When hexagonal Ta$_5$Zn (space group P$\bar{6}$2m, #189) is calculated with OFR2, the volume is 17.5 Å³ per atom.
When rhombohedral ZnRhF$_6$ (space group R$\bar{3}$, #148) is calculated with r2SCAN+rVV10, the largest spin moment on one atom is 0.640 μB.
We ran PET-MAD-S 1.6 (machine-learned potential) on Cd2GeSiBi4 (space group I-4) and found that its volume is 34.3 Å³ per atom.
We ran HSE06 hybrid DFT on orthorhombic barium aluminum sulfide (space group Cccm, #66) and found that its theoretical band gap is 4.82 eV. In the lab, BaAl2S4 (cubic, Pa-3) shows a band gap of 4.1 eV.
We ran DFT-LDA on trigonal MgZn$_2$O$_3$ (space group P3m1, #156) (+3% equibiaxial strain in (0001), other strain components zero) and found that its theoretical band gap is 1.21 eV. In the lab, MgZn2O3 (alloy, P63mc) shows a band gap of 3.99 eV (film, optical transmission).
When tetragonal Ir$_2$PdIn$_2$Ga (space group I4mm, #107) is calculated with DFT (PBEsol), the density of states within about 0.4 eV of the Fermi level is 0.279 states/eV per atom, the shear modulus (Hill average) is 51.39 GPa, the Young's modulus (Hill average) is 141.0 GPa, the highest zone-centre vibration of the computed cell is 214.7 cm⁻¹, the energy of mixing from Ir2PdGa3 and Ir2PdIn3 in the P4/mmm structure is 30.34 meV/atom and the Poisson's ratio (Hill average) is 0.372.
We ran B3LYP on WRe2S2Se4 (space group Cm) and found that its theoretical band gap is 1.10 eV.
We ran DFT (PBEsol) on CsCl-type zirconium cobalt (remark: not the ground state) and found that its net moment is 0.23 μB per atom.
When MgHgS2 (space group R-3m) (+1% biaxial strain in the (0001) plane) is calculated with DFT (PBEsol), the energy relative to the unstrained cell is 1.014 meV/atom and the mean in-plane stress, positive in tension is 0.669 GPa.
We ran PET-OMat-S (machine-learned potential) on monoclinic AlInS$_2$Se (space group Cc, #9) and found that its volume is 28.6 Å³ per atom.
We ran DFT (PBEsol) on monoclinic barium yttrium tantalate (space group C2/m, #12) and found that its energy of formation is -3.31 eV per atom.
When orthorhombic RbCa$_2$Cl$_5$ (space group Immm, #71) (at 3 GPa) is calculated with r2SCAN+D3(BJ) (remark: without LO-TO splitting), the top optical phonon is 302 cm⁻¹.
When tetragonal Cs$_4$Ca$_4$SbPAs$_2$ (space group I4mm, #107) is calculated with DFT-LDA, the volume is 35.4 Å³ per atom.
We ran DFT (PBEsol) on triclinic Cu$_2$AlInSeSTe$_2$ (space group P1, #1) and found that its mean electron mass is 0.07 electron masses.
When tetragonal BaPdGa$_3$ (space group I4mm, #107) is calculated with r2SCAN meta-GGA, the resistivity at 300 K is 23.4 μΩ cm.
When NaRuO3 (space group R-3c) is calculated with DFT (PBEsol), the net moment is 0.00 μB per atom.
We ran PBEsol+D3 on orthorhombic CsRbLi$_4$BiSb (space group Pmm2, #25) (at 8 GPa) (remark: without LO-TO splitting) and found that its top optical phonon is 479 cm⁻¹.
We ran HSE06+D3(BJ) on monoclinic sulfuryl azide fluoride (space group Cc, #9) (at 0.5 GPa) and found that its theoretical band gap is 6.28 eV.
When hexagonal BaZnGa (space group P$\bar{6}$m2, #187) is calculated with HISS, the elastic Debye temperature is 163.7 K.
We ran r2SCAN+SOC on tetragonal ZrAg$_4$ (space group I4/m, #87) and found that its density of states within about 0.4 eV of the Fermi level is 0.449 states/eV per atom.
We ran sX-LDA on SrCaSSe (space group R3m) and found that its theoretical smallest direct gap is 3.427 eV.
We ran r2SCAN meta-GGA on trigonal In$_3$Al$_3$N$_5$As (space group P3m1, #156) and found that its volume is 14.8 Å³ per atom.
We ran HISS on NbTiZnIn (space group P4mm) (on the lattice of HfTiZnIn) and found that its theoretical band gap is 0.00 eV.
We ran HSE06 hybrid DFT on Mg2Zn4S5Te (space group P3) and found that its energy of formation is -1.09 eV per atom.